Calculated properties

Formula & Space group & Functional & Result & lab value \\
\hline
Cd1 Hg1 Se2 & P3m1, No. 156 & GGA-PBEsol & elastic stiffness c44 11.90 GPa; ν (Hill average) 0.375; longitudinal acoustic velocity (polycrystalline average) 3.208 km/s; transverse acoustic velocity v$_T$ in polycrystalline form 1.434 km/s; Debye temperature from elastic constants 157.4 K & - \\
zinc-blende beryllium sulphide & - & GGA-PBEsol & elastic stiffness c44 82.96 GPa; ν (Hill average) 0.223; longitudinal acoustic velocity (polycrystalline average) 8.777 km/s; transverse acoustic velocity v$_T$ in polycrystalline form 5.241 km/s; Debye temperature from elastic constants 714.1 K & - \\
Au1 Ga2 & Fm$\bar{3}$m, No. 225 & GGA-PBE & elastic stiffness c44 22.83 GPa; ν (Hill average) 0.391; longitudinal acoustic velocity (polycrystalline average) 3.155 km/s; transverse acoustic velocity v$_T$ in polycrystalline form 1.336 km/s; Debye temperature from elastic constants 166.2 K & Debye temperature 196 K (fluorite) \\
2H-indium(III) arsenide & - & PET-OMAD-S (machine-learned potential) & elastic stiffness c44 21.40 GPa; ν (Hill average) 0.299; empirical Vickers hardness estimate 3.671 GPa; longitudinal acoustic velocity (polycrystalline average) 3.901 km/s; transverse acoustic velocity v$_T$ in polycrystalline form 2.089 km/s; Debye temperature from elastic constants 228.0 K & InAs (F-43m): Poisson's ratio 0.3, Knoop hardness 380 kgf/mm² (25 g load, orientation-dependent), longitudinal speed of sound 4.2 km/s, transverse speed of sound 2.35 km/s, Debye temperature 249 K (bulk value) \\
D022 InPd$_3$ & - & PET-OMAD-S (machine-learned potential) & elastic stiffness c44 83.01 GPa; ν (Hill average) 0.360; longitudinal acoustic velocity (polycrystalline average) 4.441 km/s; transverse acoustic velocity v$_T$ in polycrystalline form 2.079 km/s; Debye temperature from elastic constants 278.6 K & - \\
C4 Ti2 W1 Zr1 & I$\bar{4}$m2, No. 119 & PET-MAD-S 1.6 (machine-learned potential) & elastic stiffness c44 132.3 GPa; ν (Hill average) 0.224; longitudinal acoustic velocity (polycrystalline average) 7.673 km/s; transverse acoustic velocity v$_T$ in polycrystalline form 4.577 km/s; Debye temperature from elastic constants 680.7 K & - \\
rutile stannic oxide & - & GGA-PBEsol & elastic stiffness c44 88.24 GPa; ν (Hill average) 0.301 & C44 103.1 GPa (single crystal, 300 K), Poisson's ratio 0.29 (single crystal, Voigt-Reuss-Hill average of ultrasonic elastic constants) \\
Al1 B2 P2 Sb1 & I$\bar{4}$m2, No. 119 & GGA-PBEsol & elastic stiffness c44 90.75 GPa; ν (Hill average) 0.219; empirical Vickers hardness estimate 11.54 GPa; longitudinal acoustic velocity (polycrystalline average) 7.378 km/s; transverse acoustic velocity v$_T$ in polycrystalline form 4.427 km/s; Debye temperature from elastic constants 572.9 K & - \\